{"compound": "CdS", "space_group": "R3m", "system": "(11-20) surface, 4.1 Å film", "experiment": "CdS (P63mc): ionisation energy 7.26 eV (photoemission)", "method": "HSEsol", "ionization energy [eV]": 6.7}
{"compound": "Ge2Si5", "space_group": "C2/m", "system": "(001) surface, 17.6 Å film, hydrogen-capped", "method": "LAK", "ionization energy [eV]": 4.7}
{"compound": "Ga₅NPAs₃(010) surface", "space_group": "Cm", "system": "5.7 Å thick", "method": "WC", "ionization energy [eV]": 5.3}
{"compound": "HgSbTeI(010) surface", "space_group": "Cm", "system": "4.2 Å thick", "method": "TASK", "ionization energy [eV]": 5.3}
{"compound": "CsInBr₃(010) surface", "space_group": "P1̄", "system": "15.0 Å thick", "method": "TPSS", "ionization energy [eV]": 5.9}
{"compound": "Sr₂HfBiO₆(010) surface", "space_group": "P2₁/c", "system": "11.9 Å thick", "method": "HSE06", "ionization energy [eV]": 5.9}
{"compound": "TiSnPtS6", "space_group": "R3", "system": "sheet, 3 layers", "method": "LDA", "remark": "doubtful: the cells may differ in a second way, such as a distortion that only some of them made, so their differences needn't come from the stated change", "ionization energy [eV]": 6.6}
{"compound": "SrB₂C₂", "system": "film, in (100) orientation,, ~8 Å slab cut parallel to the {110} planes of the tetragonal parent structure", "method": "HISS", "ionization energy [eV]": 4.6}